compound; space group; case; theory; remark; result; experiment
ScCoGa5; P4/mmm, no. 123; -; DFT-r2SCAN; -; DOS near E_F (about ±0.2 eV) 0.269 states/eV per atom; -
CoNi5Cu4; P4/mmm, no. 123; ε = -2.4% along [100], all other strain components zero; DFT-PBEsol; doubtful: the average over energy may be far from the value at the Fermi level itself, and can even change the other way; DOS near E_F (about ±0.2 eV) 1.052 states/eV per atom; -
Np; P4/nmm; +3.6% biaxial strain in the (001) plane; PBEsol+SOC; -; "DOS near E_F (about ±0.2 eV) 3.158 states/eV per atom; mean magnitude of the group velocity on the Fermi surface 1.318 10⁵ m/s"; -
La2Ag2AlInGa4; Pmm2; -; DFT-r2SCAN; -; "DOS near E_F (about ±0.2 eV) 0.279 states/eV per atom; arithmetic mean of the Voigt and Reuss shear moduli 38.64 GPa; polycrystalline Young's modulus (Hill) 99.47 GPa; Hill-averaged Poisson ratio 0.287; isotropic aggregate V_P 4.277 km s⁻¹; polycrystalline transverse sound velocity 2.337 km s⁻¹"; -
Au2NiSn; R3m, no. 160; -; DFT-PBEsol; -; "DOS near E_F (about ±0.2 eV) 0.545 states/eV per atom; mean magnitude of the group velocity on the Fermi surface 6.223 10⁵ m/s"; -
Hf3Sn; Pm-3n, no. 223; -; rSCAN; -; DOS near E_F (about ±0.2 eV) 1.169 states/eV per atom; -
VCoGe; P63mc, no. 186; -; DFT-PBEsol; -; "DOS near E_F (about ±0.2 eV) 0.375 states/eV per atom; arithmetic mean of the Voigt and Reuss shear moduli 81.12 GPa; polycrystalline Young's modulus (Hill) 211.7 GPa; relative total energy (P4/nmm phase taken as zero) -265.8 meV per atom; Hill-averaged Poisson ratio 0.305; isotropic aggregate V_P 6.012 km s⁻¹"; -
alpha-WB; I41/amd, no. 141; uniaxial [100] strain of +3%; DFT-PBEsol; -; "DOS near E_F (about ±0.2 eV) 0.303 states/eV per atom; energy relative to the unstrained structure 11.31 meV per atom; uniaxial stress σ (positive in tension) 11.76 GPa"; -
MgTiFe4; F-43m, no. 216; uniaxial [111] strain of -0.5%; r2SCAN+rVV10; doubtful; "DOS near E_F (about ±0.2 eV) 0.988 states/eV per atom; spin polarisation of the electronic states near the Fermi level -62.81 %; largest on-site spin moment 2.479 μ_B; element-resolved orbital moment for the most magnetic element 0.047 μ_B; energy relative to the unstrained structure 0.227 meV per atom; uniaxial stress σ (positive in tension) -1.021 GPa"; -
MoRh; P4/mmm, no. 123; biaxially strained by -1.6% in the (001) plane; MN12-SX; -; "DOS near E_F (about ±0.2 eV) 0.369 states/eV per atom; mean magnitude of the group velocity on the Fermi surface 10.02 10⁵ m/s"; -
FePtPdCu; F-43m, no. 216; -; SCAN+rVV10; -; "DOS near E_F (about ±0.2 eV) 0.579 states/eV per atom; mean magnitude of the group velocity on the Fermi surface 4.059 10⁵ m/s; spin polarisation of the electronic states near the Fermi level -61.86 %; largest on-site spin moment 3.416 μ_B"; -
ordered Hf0.6Zr0.4N; C2/m, no. 12; keeping the Hf3Nb2N5 lattice; DFT-r2SCAN; -; DOS near E_F (about ±0.2 eV) 0.293 states/eV per atom; -
PdRuSi2; P4mm; -; DFT-PBEsol; -; "DOS near E_F (about ±0.2 eV) 0.554 states/eV per atom; mean magnitude of the group velocity on the Fermi surface 2.543 10⁵ m/s; second-order elastic constant C11 217.9 GPa; second-order elastic constant C12 230.7 GPa; second-order elastic constant C13 162.8 GPa; second-order elastic constant C33 290.0 GPa"; -
HfTa2Ge2; P4/mbm; -; DFT-HSE06; -; DOS near E_F (about ±0.2 eV) 0.175 states/eV per atom; -
TaWCo3Al3; Pmm2, no. 25; -; AM05; -; "DOS near E_F (about ±0.2 eV) 0.848 states/eV per atom; spin polarisation of the electronic states near the Fermi level 0.10 %; largest on-site spin moment 0.101 μ_B"; -
WFe5; P-62m, no. 189; -; DFT-r2SCAN; doubtful; DOS near E_F (about ±0.2 eV) 1.124 states/eV per atom; -
Sr2Pd4As3Bi; P-4m2, no. 115; -; LAK; -; DOS near E_F (about ±0.2 eV) 0.472 states/eV per atom; -
RhZn7; Fm-3m, no. 225; -; SG4; doubtful; DOS near E_F (about ±0.2 eV) 0.323 states/eV per atom; -
TiTe3Se; Ama2; on the lattice of HfTe3Se; DFT-PBEsol; -; "DOS near E_F (about ±0.2 eV) 0.340 states/eV per atom; arithmetic mean of the Voigt and Reuss shear moduli 21.70 GPa; polycrystalline Young's modulus (Hill) 49.18 GPa; Hill-averaged Poisson ratio 0.133; isotropic aggregate V_P 2.938 km s⁻¹; polycrystalline transverse sound velocity 1.912 km s⁻¹"; -
Heusler TiCo2Al; Fm-3m, no. 225; -; DFT-HSE06; doubtful; "DOS near E_F (about ±0.2 eV) 0.198 states/eV per atom; spin polarisation of the electronic states near the Fermi level 99.10 %; largest on-site spin moment 1.084 μ_B"; ordered moment 0.35 μB (for Co)
AgCu3; C2/m, no. 12; biaxially strained by +2.4% in the (001) plane; DFT-HSE06; -; "DOS near E_F (about ±0.2 eV) 0.232 states/eV per atom; mean magnitude of the group velocity on the Fermi surface 13.56 10⁵ m/s"; -
Fe9Ge; C2/m, no. 12; without spin polarization; DFT-r2SCAN; doubtful: the cells may differ in a second way, such as a distortion that only some of them made, so their differences needn't come from the stated change; DOS near E_F (about ±0.2 eV) 1.046 states/eV per atom; -
Y3Fe2B2N3; I4/mmm, no. 139; ferromagnetic (101) sheets with alternating magnetization; DFT-r2SCAN; -; "DOS near E_F (about ±0.2 eV) 0.391 states/eV per atom; largest on-site spin moment 1.603 μ_B; energy difference E − E(FM start) 285.7 meV per Fe atom"; -
Hf2NbAl; Cmcm, no. 63; -; DFT (LDA); -; DOS near E_F (about ±0.2 eV) 0.828 states/eV per atom; -
Rh3Au; Cmmm; -; DFT-r2SCAN; -; "DOS near E_F (about ±0.2 eV) 1.596 states/eV per atom; mean magnitude of the group velocity on the Fermi surface 3.255 10⁵ m/s"; -
CuGe4Se3Te2; I4mm; at 4 GPa; DFT-r2SCAN; -; DOS near E_F (about ±0.2 eV) 0.333 states/eV per atom; -
rock salt HgS; -; -; vdW-DF3-opt2; -; "DOS near E_F (about ±0.2 eV) 0.497 states/eV per atom; mean magnitude of the group velocity on the Fermi surface 5.458 10⁵ m/s"; -
CaLaAuCd; F-43m, no. 216; keeping the CaLaAuZn lattice; SCAN+rVV10; -; "DOS near E_F (about ±0.2 eV) 0.608 states/eV per atom; mean magnitude of the group velocity on the Fermi surface 4.876 10⁵ m/s"; -
YPd5Se; P4/mmm; -; BEEF-vdW; -; DOS near E_F (about ±0.2 eV) 0.530 states/eV per atom; -
Ba2Au3Se2Te2; I4/mmm, no. 139; -; DFT-HSE06; -; DOS near E_F (about ±0.2 eV) 0.167 states/eV per atom; -
TiNi2Zn3; P4/mmm, no. 123; -; DFT-PBEsol; -; DOS near E_F (about ±0.2 eV) 0.708 states/eV per atom; -
Sr2Pt3LiBi4; P-4m2, no. 115; -; DFT-PBEsol; -; DOS near E_F (about ±0.2 eV) 0.388 states/eV per atom; -